aluminum trihydride in Pnnm; HSE06@PBE; theoretical band gap 4.25 eV [expt.: AlH3 (R-3c): optical gap = 3.72 eV (powder, UV-vis diffuse reflectance absorption edge)]
SnGe5Se2Te4 in Cm, +2% uniaxial strain along [001]; r2SCAN+rVV10; theoretical band gap 0.49 eV
inverse trirutile Cr2O6W in P42/mnm, spins ferromagnetic; RPBE; theoretical band gap 0.00 eV
wurtzite copper monochloride in P63mc; GW (G0W0@LDA); theoretical band gap 1.54 eV [expt.: CuCl (γ): band gap = 3.4 eV (direct)]